Experiment gives BaO2 (I4/mmm) a formation enthalpy of -634 kJ/mol (298 K). At the r2SCAN meta-GGA level, the barium oxide BaO2 [P6_3/mmc] shows a formation energy per atom of -2.03 eV/atom.

According to r2SCAN+D4, Hg5O4I2 [C2/m] has a formation energy per atom of -0.32 eV/atom.

According to r2SCAN meta-GGA, the barium titanium tungsten oxide Ba2TiWO6 [Fm-3m] has a formation energy per atom of -3.02 eV/atom.

According to r2SCAN+U, FeB2O4 [R-3] has a formation energy per atom of -2.26 eV/atom.

According to r2SCAN+rVV10, the manganese rhodium arsenide Mn3Rh4As [Im-3m] has a formation energy per atom of -0.47 eV/atom.

At the r2SCAN meta-GGA level, BaSrTaMoO6 [F-43m] shows a formation energy per atom of -2.97 eV/atom.

At the r2SCAN meta-GGA level, the potassium lead antimonide KPbSb [P6_3/mmc] shows a formation energy per atom of -0.35 eV/atom.

At the r2SCAN meta-GGA level, Gd2Fe2Ru3Ga9 [I4/mmm] shows a formation energy per atom of -0.42 eV/atom.

According to r2SCAN meta-GGA, the manganese cobalt phosphide MnCo2P [Fm-3m] has a formation energy per atom of -0.33 eV/atom.

At the r2SCAN+rVV10 level, L21 Co2HfSi shows a formation energy per atom of -0.59 eV/atom.

As measured, BiTeBr (P3m1) has a formation enthalpy of -127.2 kJ/mol (298 K, from decomposition vapour pressure data). According to r2SCAN+rVV10, BiTeBr [Pnma] has a formation energy per atom of -0.52 eV/atom.

According to DFT (PBE), Os6ZnB3 [P-6m2] has a formation energy per atom of -0.10 eV/atom.

According to r2SCAN meta-GGA, VF2 [I41/amd] has a formation energy per atom of -2.92 eV/atom.

At the r2SCAN meta-GGA level, the potassium cadmium antimonide KCdSb [P6_3/mmc] shows a formation energy per atom of -0.52 eV/atom.

According to r2SCAN+rVV10, the Sr-Ag-Bi compound SrAgBi [P6_3/mmc] has a formation energy per atom of -0.71 eV/atom.

According to r2SCAN+rVV10, PbU2O4Cl4 [P2/m] has a formation energy per atom of -2.62 eV/atom.